Simulation summary

PBEsol gives Na2SO3 [P-3] (compare: mixture) a V_0 (PBEsol) of 13.17 Å3/atom and a PBEsol formation enthalpy ΔH_f at 0 K of -1.729 eV/atom. Measurements on it find a volume of 13.10 Å³/atom (diffraction) and a formation enthalpy of -1090 kJ/mol (trigonal, 298 K).

PBEsol gives tetragonal RbCrF3 perovskite [I4/mcm] (compare: mixture) a V_0 (PBEsol) of 15.11 Å3/atom, a PBEsol formation enthalpy ΔH_f at 0 K of -2.441 eV/atom and a largest atomic magnetic moment calculated with the PBEsol functional of 2.99 μ_B.

PBEsol gives LiNiPO4·3H2O [P3] (compare: mixture) a V_0 (PBEsol) of 7.83 Å3/atom, a PBEsol formation enthalpy ΔH_f at 0 K of -1.425 eV/atom and a largest atomic magnetic moment calculated with the PBEsol functional of 1.59 μ_B.

PBEsol gives AuAsTe [P2_12_12_1] (compare: mixture) a V_0 (PBEsol) of 24.76 Å3/atom and a PBEsol formation enthalpy ΔH_f at 0 K of -0.012 eV/atom.

PBEsol gives the barium neodymium bismuth oxide Ba2NdBiO6 [P2_1/c] (compare: mixture) (remark: 4f levels left out) a V_0 (PBEsol) of 16.45 Å3/atom and a PBEsol formation enthalpy ΔH_f at 0 K of -2.427 eV/atom.

PBEsol gives HoNiSb2 [P4/nmm] (compare: mixture) (remark: 4f levels left out) a V_0 (PBEsol) of 21.13 Å3/atom and a PBEsol formation enthalpy ΔH_f at 0 K of -0.725 eV/atom.

PBEsol predicts that the titanium iron rhodium boride Ti2FeRh5B2 [P4/mbm] (compare: mixture) has a V_0 (PBEsol) of 12.29 Å3/atom, a PBEsol formation enthalpy ΔH_f at 0 K of -0.589 eV/atom and a largest atomic magnetic moment calculated with the PBEsol functional of 3.05 μ_B.